Computed values

Q: What does r2SCAN give for Li2CdSn in Fm-3m?
A: The mean atomic volume is 19 A^3/atom.

Task: estimate the r2SCAN result for HgPd2F6 (mercury palladium fluoride) in R3.
Answer: site magnetic moment (max.) 1.30 μB, magnetization 0.00 T and ferromagnetic stabilization energy relative to the lowest competing magnetic order -182 meV per magnetic atom

Task: estimate the r2SCAN result for Cr2MnCoP2 (chromium manganese cobalt phosphide) in P21/m.
Answer: total magnetic moment per atom 0.0 Bohr magnetons per atom

Task: estimate the r2SCAN+U result for Cs3FeO4 (cesium iron oxide) in Fmm2.
Answer: E_f -1.5 eV per atom

Task: estimate the r2SCAN+U result for TlCrCl3 (thallium chromium chloride) in C2221.
Answer: theoretical density 4.74 g/cm3 and formation energy ΔE_cp relative to the most competing phases -5 meV atom⁻¹

Q: What does r2SCAN give for USeS in Immm?
A: The total magnetic moment per atom is 0.9 Bohr magnetons per atom.
As measured, USeS (Pnma) has a saturation moment per atom of 0.5 μB (magnetisation).

Task: estimate the HSE06+D3 result for NaPbIF2 in I4mm.
Answer: E_f -2.1 eV per atom

Q: What does r2SCAN give for Ca2NiFeO4 (calcium nickel iron oxide) in I4/mmm?
A: The theoretical density is 4.63 g/cm3, the formation energy ΔE_cp relative to the most competing phases is 80 meV atom⁻¹ and the cohesive energy per atom is 5.34 eV per atom.

Q: What does r2SCAN give for Ir2Al3Si (iridium aluminum silicide) in Cm?
A: The E_f is -0.8 eV per atom.

Q: What does r2SCAN+rVV10 give for Cs2CuGaCl6 (cesium copper gallium chloride) in R3m?
A: The E_f is -1.7 eV per atom.

Q: What does r2SCAN give for the Mg-Rh compound MgRh3 in I4/mmm?
A: The theoretical density is 9.77 g/cm3, the formation energy ΔE_cp relative to the most competing phases is 37 meV atom⁻¹, the cohesive energy per atom is 4.74 eV per atom and the total DOS at the Fermi energy is 0.71 per eV per atom.

Q: What does r2SCAN+rVV10 give for Tl2CuScBr6 (thallium copper scandium bromide) in Fm-3m?
A: The E_f is -1.2 eV per atom.

Task: estimate the r2SCAN result for the Co-Ga-Sn compound Co3GaSn2 in P6/mmm.
Answer: mean atomic volume 16 A^3/atom

Q: What does r2SCAN+U give for Na2Co2O5 (sodium cobalt oxide) in Ccc2?
A: The total magnetic moment per atom is 0.0 Bohr magnetons per atom.

Q: What does r2SCAN give for Sr2CrTiO6 (strontium chromium titanium oxide) in P4/mbm?
A: The E_f is -3.1 eV per atom.

Task: estimate the r2SCAN result for lithium iron nitride in Pm.
Answer: total magnetic moment per atom 0.0 Bohr magnetons per atom

Task: estimate the r2SCAN+U result for Na4FeO2F3 in P-3m1.
Answer: calculated minimum vertical gap between the valence and conduction bands 2.82 eV

Q: What does r2SCAN give for KBaLaTiO5 in P4/n?
A: The total magnetic moment per atom is 0.0 Bohr magnetons per atom.

Task: estimate the r2SCAN result for Ag2GaBS4 in I-4.
Answer: mean atomic volume 19 A^3/atom

Task: estimate the PBE result for SmPt2Si2 (samarium platinum silicide) in I4/mmm.
Answer: mean atomic volume 18 A^3/atom

Q: What does r2SCAN give for Zr3S4 (zirconium sulfide) in Cmmm?
A: The theoretical density is 4.84 g/cm3, the formation energy ΔE_cp relative to the most competing phases is 54 meV atom⁻¹, the cohesive energy per atom is 5.94 eV per atom and the total DOS at the Fermi energy is 0.48 per eV per atom.

Task: estimate the r2SCAN result for YbLu2F8 (ytterbium lutetium fluoride) in Cm.
Answer: E_f -4.3 eV per atom

Task: estimate the LDA result for KLaCu2Sb2 (potassium lanthanum copper antimonide) in C2/m.
Answer: total magnetic moment per atom 0.0 Bohr magnetons per atom

Q: What does r2SCAN give for Li2Mg5Ni3O10 (lithium magnesium nickel oxide) in P1?
A: The E_f is -2.2 eV per atom.